Compound  Space group  Case  Method  Remark  Atomic volume [Å^3/atom]  measured
Heusler VRu2Ga  -  -  SCAN  -  13.2  -
ordered AlAs0.4Sb0.6  R3m, #160  -  r2SCAN  -  26.8  -
LaAuO2  R-3m, #166  (0001)-plane biaxial strain: +0.5%  MACE-MPA-0 (machine-learned potential)  -  19.7  -
W3Al2Si4  C2, #5  -  PET-MAD-S 1.6 (machine-learned potential)  -  13.8  -
NbAg3  P4/nmm  -  PET-OMat-S (machine-learned potential)  -  18.2  -
HfMgB4  P6/mmm  1 + 1 superlattice  OFR2  -  9.8  -
Ga7NP6  I-4m2, #119  -  PBEsol  -  18.6  -
CsRbNaAlH6  F-43m, #216  (001)-plane biaxial strain: -1%  SCAN  -  14.7  -
Sr2AlVO6  Fm-3m, #225  -  AM05  -  10.9  -
YRuCu  Imma, #74  (001)-plane biaxial strain: +1%  r2SCAN  -  17.1  -
HgPb2I3Cl  Cm, #8  -  HSE06  doubtful: it relaxed to a cell whose proportions differ from the given one's by over 8%  54.4  -
Na3Ag2AuF6  C2/m  -  r2SCAN+D3(BJ)-ATM  -  14.6  -
AuAl3As2Se2  P-4m2, #115  -  r2SCAN  -  23.6  -
Mg2ScZn  F-43m, #216  -  r2SCAN  -  19.6  -
TiCo2Al2  I4/mmm, #139  -  PBEsol  -  13.0  -
BaAg5  P6/mmm, #191  -  PET-OMat-S (machine-learned potential)  -  23.5  volume = 22.42 Å³/atom (diffraction)
ordered Cd0.75Mg0.25S0.25Se0.75  Pm, #6  -  r2SCAN  -  27.3  -
Cu2InBSe4  I-4  -  PBEsol  -  20.1  -
In3Al4P7  R3m  -  r2SCAN  -  22.7  -
AgHg2AlS4  I-42m, #121  -  OFR2  -  23.2  -
Ni2As  Fm-3m, #225  -  r2SCAN  -  13.3  -
YScSe2  Cm  -  BEEF-vdW  -  22.7  -
MoTaNbC3  P4mm, #99  -  PET-OMat-S (machine-learned potential)  -  11.0  -
BaNi2Al2  C2/m, #12  -  MACE-MPA-0 (machine-learned potential)  -  21.4  -
sulfuric acid  C2/c, #15  at a pressure of 6 GPa  PET-OMAD-S+D3(BJ) (machine-learned potential)  -  8.5  H2SO4 (C2/c) at ambient pressure: volume = 11.15 Å³/atom (diffraction)
HfTaNbIr  F-43m, #216  -  PET-OMAD-S (machine-learned potential)  -  17.0  -
Ru4CoAl5  P4/mmm, #123  -  optB88-vdW  -  13.2  -
IrRh2P3I5Cl  Cm, #8  -  r2SCAN+D3(BJ)  -  24.9  -
zinc selenide  -  +1.5% strain applied along the [110] axis  mBEEF  -  23.2  unstrained ZnSe (F-43m): volume = 22.55 Å³/atom (diffraction)
indium antimonide  Cmcm, #63  -  HSE12s  -  28.3  InSb (F-43m): volume = 33.85 Å³/atom (diffraction)
chalcopyrite copper indium telluride  -  -3% strain applied along the [100] axis  HISS  -  29.9  unstrained CuInTe2 (I-42d): volume = 29.33 Å³/atom (diffraction)
WAu3  Pmmm  -  PBEsol  -  16.5  -